| crystal | symmetry | system | theory | volume [A^3/atom] | observed |
|---|---|---|---|---|---|
| CsSrCl3 (cesium strontium chloride) | No. 8 | -0.75% uniaxial strain along [100] | PBEsol | 36 | - |
| ScAlN2 | No. 123 | +1.5% biaxial strain in the (100) plane | PBE | 10 | - |
| δ-tantalum nitride | - | - | LAK | 11 | TaN (P6/mmm): volume 11.28 Å³/atom (diffraction) |
| KBiS2 (potassium bismuth sulfide) | No. 166 | - | revPBE | 29 | volume 27.18 Å³/atom (293 K, diffraction) |